Computed values

r2SCANh gives ZnMn2TiO6 (R3, no. 146) a cell volume per atom of 10.2 Å³/atom. rVV10 gives C7H13Cl2N (P212121) (at 1 GPa) a cell volume per atom of 8.6 Å³/atom. In the lab, C7H13Cl2N (P212121) at ambient pressure shows a volume of 9.96 Å³/atom (293 K, diffraction). DFT (PBEsol) predicts that CuAlS2 (R3m, no. 160) has a cell volume per atom of 16.3 Å³/atom. Experimentally, CuAlS2 (I-42d) has a volume of 18.57 Å³/atom (diffraction). DFT (r2SCAN) gives Cd6SeTe5 (P3m1, no. 156) a cell volume per atom of 34.3 Å³/atom. DFT (PBEsol) gives Tl3ClBr2 (P-3m1, no. 164) a cell volume per atom of 34.0 Å³/atom. AM05 predicts that Mg2ZrSnO6 (R3, no. 146) has a cell volume per atom of 11.6 Å³/atom. DFT (PBEsol) predicts that Sn2Pb2GeSTe4 (Imm2, no. 44) (-0.5% equibiaxial strain in (001)) has a cell volume per atom of 29.7 Å³/atom. PET-MAD-S 1.6 (machine-learned potential) predicts that V7Mo2 (C2/m, no. 12) (+0.75% equibiaxial strain in (100)) has a cell volume per atom of 14.1 Å³/atom. DFT (PBEsol) predicts that CuGa2PS2 (I-4m2, no. 119) (under uniaxial strain of +4.5% in the [001] direction) has a cell volume per atom of 19.1 Å³/atom. DFT (r2SCAN) gives Hg4ZnSeTe4 (I-4m2, no. 119) (-2% equibiaxial strain in (001)) a cell volume per atom of 32.4 Å³/atom. DFT (r2SCAN) predicts that Ca2BiInS5 (Cmc2_1, no. 36) (P = 6 GPa) has a cell volume per atom of 21.5 Å³/atom. DFT (PBEsol) predicts that NbCo3Te4 (P-43m, no. 215) has a cell volume per atom of 21.8 Å³/atom.